First-principles data

- La4FeSb2S10 [Pbcm]: HSEsol lattice constant a 14.889 Å, lattice constant b 7.539 Å, lattice constant c 13.238 Å [observed: a = 15.066, b = 7.59, c = 13.341 Å (293 K, diffraction, on the paper's own axes)]
- CeIn3 [Pm-3m]: rVV10 lattice constant a 4.750 Å [observed: a = 4.68 Å (AuCu3 type)]
- C15 GdIr2: GGA-PBE lattice constant a 7.608 Å [observed: a = 7.55 Å (C15 Cu2Mg type)]
- tetragonal CsAuCl3 perovskite [I4/mmm]: r2SCAN0 lattice constant a 7.537 Å, lattice constant c 10.961 Å [observed: a = 7.51, c = 10.89 Å (K7_6)]
- Fe2P-type Pt2Ge [P-62m]: HSE lattice constant a 6.581 Å, lattice constant c 3.674 Å [observed: a = 6.683, c = 3.527 Å (Fe2P type)]
- kieserite-type FeSO4·H2O: r²SCAN lattice constant a 6.993 Å, lattice constant b 7.635 Å, lattice constant c 7.597 Å, cell angle β 115.96 degrees [observed: a = 7.086, b = 7.55 Å (295 K, synchrotron powder X-ray diffraction, on the paper's own axes)]
- TlBiTe2 (thallium bismuth ditelluride) [R-3m]: vdW-DF-cx lattice constant a 4.512 Å, lattice constant c 23.255 Å [observed: a = 4.526, c = 23.12 Å (X-ray diffraction)]
- Nb2C (niobium hemicarbide) [Pnma]: vdW-DF-cx lattice constant a 10.902 Å, lattice constant b 3.078 Å, lattice constant c 4.952 Å
- zinc-blende CdTe [F-43m]: HSEsol lattice constant a 6.477 Å [observed: a = 6.48 Å (zincblende, 300 K)]
- Cs2CdGe3S8 [P212121]: PBE0 lattice constant a 7.530 Å, lattice constant b 13.564 Å, lattice constant c 17.207 Å [observed: a = 7.419, b = 12.51, c = 17.084 Å (293 K, diffraction, on the paper's own axes)]
- α-Cd3P2 [P42/nmc]: revTPSS lattice constant a 8.757 Å, lattice constant c 12.277 Å [observed: a = 8.77, c = 12.3 Å (D5_9 type)]
- rocksalt rubidium chloride [Fm-3m]: BEEF-vdW lattice constant a 6.764 Å [observed: a = 6.581 Å (298 K)]
- rock-salt HfC [Fm-3m]: LAK lattice constant a 4.671 Å [observed: a = 4.64 Å (powder, X-ray diffraction)]
- NaGe3P3 [Pmc21]: DFT-LDA lattice constant a 3.585 Å, lattice constant b 8.177 Å, lattice constant c 10.194 Å [observed: a = 3.628, b = 8.407, c = 10.332 Å (93 K, diffraction, on the paper's own axes)]
- Lu5In3 [P63/mcm]: r2SCANh lattice constant a 8.820 Å, lattice constant c 6.400 Å
- orthorhombic LaScO3 [Pnma]: HSE06+D3 lattice constant a 5.732 Å, lattice constant b 8.006 Å, lattice constant c 5.618 Å [observed: a = 5.794, b = 8.095, c = 5.678 Å (295 K, on the paper's own axes)]
- MnP-type platinum monogermanide [Pnma]: r2SCAN+D3 lattice constant a 5.741 Å, lattice constant b 3.694 Å, lattice constant c 6.094 Å [observed: a = 5.719, b = 3.697, c = 6.084 Å (diffraction, on the paper's own axes)]
- EuOs4Sb12 [Im-3]: r2SCAN+D3 lattice constant a 9.324 Å [observed: a = 9.319 Å (filled skutterudite)]
- cubic Y2O3 [Ia-3]: r²SCAN lattice constant a 10.606 Å [observed: a = 10.61 Å (cubic bixbyite, ceramic, 300 K, XRD)]
- CuNb3O8 [P21/c]: HSEsol lattice constant a 7.479 Å, lattice constant b 5.007 Å, lattice constant c 15.264 Å, cell angle β 107.29 degrees [observed: a = 7.536 Å (powder X-ray diffraction, on the paper's own axes)]
- RbPb2Br5 [I4/mcm]: revTPSS lattice constant a 8.430 Å, lattice constant c 15.129 Å [observed: a = 8.445, c = 14.593 Å (tetragonal (NH4)Pb2Br5 type, 300 K, synchrotron X-ray powder diffraction)]
- orthorhombic platinum monosilicide [Pnma]: r2SCANh lattice constant a 5.620 Å, lattice constant b 3.572 Å, lattice constant c 5.957 Å [observed: a = 5.61, b = 3.6, c = 5.95 Å (powder, X-ray diffraction, on the paper's own axes)]
- alpha-tetraphosphorus trisulfide: vdW-DF3-opt2 lattice constant a 10.337 Å, lattice constant b 9.456 Å, lattice constant c 13.488 Å [observed: a = 10.456, b = 9.548, c = 13.625 Å (diffraction, on the paper's own axes)]
- YNi2B2C (yttrium nickel borocarbide) [I4/mmm]: MS2 lattice constant a 3.503 Å, lattice constant c 10.460 Å [observed: a = 3.526 Å (298 K)]